crystal & space group & case & theory & remark & result & experiment \\
\hline
InGa2Al2P5 & I-4m2 & on the lattice of InGa2Al2As5 & HSE12s & - & computed minimum direct energy gap 1.867 eV & - \\
Li2Ga2Se3Te & C2 & -2% biaxial strain in the (010) plane & r²SCAN & - & static dielectric constant ε0 8.4 & - \\
cesium neodymium oxide CsNdO₂ & R-3m & external pressure of 2 GPa & r2SCAN+SOC & - & highest spin moment of any atom 2.649 Bohr magnetons; maximum absolute local orbital moment 0.568 Bohr magnetons & - \\
scheelite-type calcium molybdate & - & (110) biaxial strain, ε∥ = +1%, ε⊥ = 0 & HSE06 & - & computed minimum direct energy gap 5.065 eV; ΔE vs. the undeformed cell 1.400 meV/atom; average in-plane normal stress (+ tensile, − compressive) 1.675 GPa & unstrained CaMoO4 (tetragonal scheelite, I41/a): band gap 3.79 eV (powder, UV-vis diffuse reflectance) \\
Zn-La-Sn compound ZnLaSn & P4/nmm & - & PBEsol & - & min. optical phonon freq. at Γ (imag. as negative) 70.09 cm^-1; phonon contribution to the basal-plane electrical resistivity at 300 K 33.05 micro-ohm cm; phonon-limited resistivity along the c axis at 300 K 62.08 micro-ohm cm; total EPC strength λ 0.399; average distance an electron travels between collisions at 300 K 5.276 nm & - \\
Ca-Mg-Al compound Ca₃Mg₂Al & P4/mmm & - & PET-MAD-S 1.6 (machine-learned potential) & - & enthalpy of formation -0.12 eV/atom & - \\
ScPt2Ag & P4/mmm & - & r²SCAN & - & ρ_calc 13.40 g/cc; nearest-neighbor distance averaged over all atoms 2.804 Å; lattice parameter a 3.404 Å; length of lattice vector c 5.807 Å; ⟨dNN⟩ (Ag site, 10-fold coordination) 2.840 Å & - \\
cesium magnesium hydride Cs₂MgH₄ & I4/mmm & under uniaxial strain of +1.6% in the [100] direction, other dimensions fixed & PBEsol & - & ΔE vs. the undeformed cell 0.570 meV/atom; stress along the uniaxial loading direction (positive for tension) 0.600 GPa & - \\
HgZn4S5 & I-4m2 & - & AM05 & - & enthalpy of formation -0.62 eV/atom & - \\
Ta-Rh-Cu compound Ta₂RhCu & P4/mmm & - & PBEsol & without LO-TO splitting & ω_max(Γ) 217 cm^-1 & - \\
zirconium disulfide (ZrS₂) & P6₃mc & - & LDA & - & computed VBM–CBM gap 0.65 eV & ZrS2 (P-3m1): band gap 1.82 eV \\
silver magnesium gallium selenide AgMg₂GaSe₄ & I-42m & - & PET-OMAD-S (machine-learned potential) & - & C44 20.82 GPa; ν (Hill average) 0.355; longitudinal acoustic velocity (polycrystalline average) 4.027 km/s; speed of sound (shear waves, polycrystal) 1.911 km/s; Debye temperature from elastic constants 218.3 K & - \\
CdZn3Te4 & P-4m2 & +1.6% biaxial strain in the (001) plane, other dimensions held & PBEsol+U & - & computed minimum direct energy gap 1.072 eV & - \\
Cu3SbS4 & P-43m & - & WC & - & electronic DOS in a window of about ±0.2 eV centered on the Fermi energy 0.270 states/eV per atom & - \\
magnesium zinc oxide Mg₃ZnO₄ & Pmmm & under uniaxial strain of -3% in the [010] direction, other dimensions fixed & r²SCAN & - & computed minimum direct energy gap 4.606 eV & - \\
silver indium gallium telluride Ag₃In₂GaTe₆ & C2 & - & SevenNet-0 (machine-learned potential) & - & enthalpy of formation -0.31 eV/atom & - \\
Ag-Zn-Ga compound AgZn₂Ga & R3m & +3.38% [1-100]/[11-20] shear strain & HSE06 & - & computed VBM–CBM gap 0.00 eV & - \\
Mo-Ru-Rh-Al compound MoRu₃RhAl₃ & Amm2 & - & PBEsol & - & volume 13.5 Å³ per atom & - \\
CaPdAg4 & F-43m & -0.5% biaxial strain in the (111) plane & SCAN+rVV10 & - & electronic DOS in a window of about ±0.2 eV centered on the Fermi energy 0.251 states/eV per atom; ΔE vs. the undeformed cell 0.282 meV/atom; average in-plane normal stress (+ tensile, − compressive) -0.746 GPa & - \\
Cr-Ir compound CrIr₅ & P-62m & - & PBEsol & - & enthalpy of formation -0.11 eV/atom & - \\
manganese chromium aluminum boride MnCr₃Al₂B₄ & Cm & - & LDA & doubtful: it includes the strain energy of another functional's geometry & enthalpy of mixing ΔH_mix from the Cmmm end members Mn₂AlB₂ and Cr₂AlB₂ -10.85 meV/atom & - \\
pyrochlore Lu₂V₂O₇ & - & under uniaxial strain of -1.2% in the [110] direction & PBEsol & without LO-TO splitting & ω_max(Γ) 666 cm^-1 & - \\
Ni-Bi-In compound NiBiIn₄ & P4/mmm & - & HSE06 & - & enthalpy of formation -0.06 eV/atom & - \\
SbAlPAs & P-4m2 & - & LDA & - & min. optical phonon freq. at Γ (imag. as negative) -83.34 cm^-1 & - \\
Zr-Ga compound Zr₂Ga & P6₃/mmc & - & PBEsol & - & c-axis resistivity–mean free path product 7.043 10⁻¹⁶ Ω m² & - \\
BaCu₂GeS₃Se & P1 & (100) biaxial strain, ε∥ = +2%, ε⊥ = 0 & r²SCAN & - & min. optical phonon freq. at Γ (imag. as negative) 40.08 cm^-1 & - \\
barium phosphide BaP₃ & C2/m & - & sX-LDA & - & computed VBM–CBM gap 0.80 eV & - \\
titanium nitride Ti₃N & Cmmm & lattice fixed to that of Ti₃O & r²SCAN & - & electronic DOS in a window of about ±0.2 eV centered on the Fermi energy 0.583 states/eV per atom; mean carrier speed at the Fermi energy 3.104 10⁵ m/s; direction-averaged ωp 3.786 eV; mean ρ0 × λ over crystal directions 13.42 10⁻¹⁶ Ω m² & - \\
BaCaOSe & P63mc & - & SevenNet-0 (machine-learned potential) & - & C44 19.97 GPa; ν (Hill average) 0.331; longitudinal acoustic velocity (polycrystalline average) 4.085 km/s; speed of sound (shear waves, polycrystal) 2.055 km/s; Debye temperature from elastic constants 225.3 K & - \\
Cr-Cu compound CrCu₅ & Cmmm & - & PET-OMat-S (machine-learned potential) & not the ground state & volume 12.3 Å³ per atom & - \\
tetrapalladium sulfide (Pd₄S) & P-42₁c & under uniaxial strain of +3.6% in the [100] direction, other dimensions fixed & r²SCAN & - & nearest-neighbor distance averaged over all atoms 2.365 Å; smallest first-neighbour distance of sulfur 2.349 Å; maximum distance from S to its first-shell neighbors 2.546 Å & - \\
nickel copper nitride NiCuN & P4/nmm & external pressure of 12 GPa & r²SCAN & - & computed VBM–CBM gap 0.00 eV & - \\